Computed values

Crystal  Space group  Case  Theory  Calculated band gap [eV]  lab value
Nb4AlC3  P63/mmc  -0.75% biaxial strain in the (11-20) plane  DFT (r2SCAN)  0.00  unstrained Nb4AlC3 (Ti4AlN3 type, P63/mmc): band gap = 0 eV (metallic, no gap)
rubidium silver oxide (RbAgO)  I4/mmm  -1.5% biaxial strain parallel to (001), zero out-of-plane strain  DFT (PBE)  1.40  -
ordered Sn0.25Si0.25Ge0.5  P-4m2  -  LAK  0.37  -
ordered BaS0.5Te0.5  R-3m  +1.5% biaxial strain parallel to (0001), zero out-of-plane strain  PBEsol+D3  1.44  -
TiSF2  P4/mmm  in the HfSF2 lattice  r2SCAN+SOC  0.31  -
Co-Cu-In compound CoCuIn3  P3m1  +1% isotropic strain within the (11-20) plane  DFT (PBE)  0.00  -
trigonal diindium trisulfide  P-3m1  -  HSE06@PBE  1.27  In2S3 (γ, P-3m1): optical gap = 1.88 eV (300 K, As-doped, absorption)
ordered W0.8Mo0.2N  Cm  under an applied pressure of 12 GPa  DFT (PBE)  0.00  -
ordered Hf0.5Zr0.5O2  Pc  -  HSE06@PBE  6.04  -
InBP2  P3m1  [0001] axis strained by +3%, remaining dimensions unchanged  revPBE  0.00  -
tantalum ruthenium carbide (Ta3RuC2)  P6_3/mmc  -  AM05  0.00  -
ordered Sn3Mg0.5Zn0.5O4  -  2D form, +4% in-plane biaxial strain  hybrid DFT (HSE06)  3.31  -
Ta2O5 (ditantalum pentoxide)  Cmmm  +1.6% biaxial strain parallel to (001), zero out-of-plane strain  DFT-LDA  2.04  unstrained Ta2O5 (phase not stated): band gap = 3.9 eV
RuAsP  Pmn2_1  -  hybrid DFT (HSE06)  1.12  RuAsP (phase not stated): optical gap = 0.8 eV (298 K, approximate, sintered powder, diffuse reflectance)
NaCl-type rubidium iodide  -  -  GW (G₀W₀@PBE)  6.03  band gap = 6.1 eV (rocksalt)
ordered ZrS1.5Se0.5  P3m1  -  HSE06@PBE  1.32  -